{"formula": "C15H6BrNO3", "sg": "P-1", "xc": "r2SCAN+rVV10", "atomic volume [A^3/atom]": 11}
{"formula": "Pd4Cu3BaO12", "sg": "Im-3", "xc": "r2SCAN+U", "atomic volume [A^3/atom]": 11}
{"formula": "C16H18N4Na2O12V2", "sg": "P-1", "xc": "r2SCAN+rVV10", "atomic volume [A^3/atom]": 10}
{"formula": "CaSnP2O8", "sg": "P-3", "xc": "r2SCAN meta-GGA", "atomic volume [A^3/atom]": 12}
{"formula": "AuPd6Ba2Sb", "sg": "C2/m", "xc": "r2SCAN meta-GGA", "atomic volume [A^3/atom]": 23}
{"formula": "FeSnF6·6H2O", "sg": "R-3", "xc": "r2SCAN+U+rVV10", "atomic volume [A^3/atom]": 10, "measured": "volume = 10.83 Å³/atom (diffraction)"}
{"formula": "Ga3EuLaO7", "sg": "Cmm2", "xc": "r2SCAN meta-GGA", "atomic volume [A^3/atom]": 14}
{"formula": "Rh3Gd7", "sg": "P6_3mc", "xc": "r2SCAN meta-GGA", "atomic volume [A^3/atom]": 26}
{"formula": "ZnLa4Si", "sg": "F-43m", "xc": "r2SCAN meta-GGA", "atomic volume [A^3/atom]": 31}
{"formula": "Ag2K2SiS4", "sg": "Fddd", "xc": "r2SCAN meta-GGA", "atomic volume [A^3/atom]": 25}
{"formula": "PdTl2I2Br2", "sg": "Pmm2", "xc": "r2SCAN+rVV10", "atomic volume [A^3/atom]": 36}
{"formula": "NiV3P2", "sg": "Pm", "xc": "r2SCAN meta-GGA", "atomic volume [A^3/atom]": 12}
{"formula": "Ba2MnSnSe5", "sg": "Cmc21", "xc": "r2SCAN+rVV10", "atomic volume [A^3/atom]": 29}
{"formula": "NiMg31O32", "sg": "Pm-3m", "xc": "r2SCAN+U", "atomic volume [A^3/atom]": 9}
{"formula": "MgCoCrS4", "sg": "Imma", "xc": "r2SCAN meta-GGA", "atomic volume [A^3/atom]": 18}
{"formula": "AuNiSe2", "sg": "R-3m", "xc": "r2SCAN meta-GGA", "atomic volume [A^3/atom]": 20}
{"formula": "PuCu2Tl2Se4", "sg": "C2/m", "xc": "r2SCAN+rVV10", "atomic volume [A^3/atom]": 24}
{"formula": "CuMgGe", "sg": "P4/nmm", "xc": "r2SCAN meta-GGA", "atomic volume [A^3/atom]": 16}
{"formula": "PaGeS4", "sg": "I4_1/amd", "xc": "r2SCAN meta-GGA", "atomic volume [A^3/atom]": 25}
{"formula": "Ca3La2Ir2", "sg": "C2/m", "xc": "r2SCAN meta-GGA", "atomic volume [A^3/atom]": 30}
{"formula": "BaCu4VO17P4", "sg": "P42_12", "xc": "r2SCAN+U", "atomic volume [A^3/atom]": 12, "measured": "volume = 12.12 Å³/atom (diffraction)"}
{"formula": "Al4In3ZnBa2", "sg": "P-4m2", "xc": "r2SCAN meta-GGA", "atomic volume [A^3/atom]": 26}
{"formula": "ScNi2Si2", "sg": "P4/nmm", "xc": "r2SCAN meta-GGA", "atomic volume [A^3/atom]": 14}
{"formula": "Ag2CaGeSe4", "sg": "Pmn2_1", "xc": "r2SCAN+rVV10", "atomic volume [A^3/atom]": 27}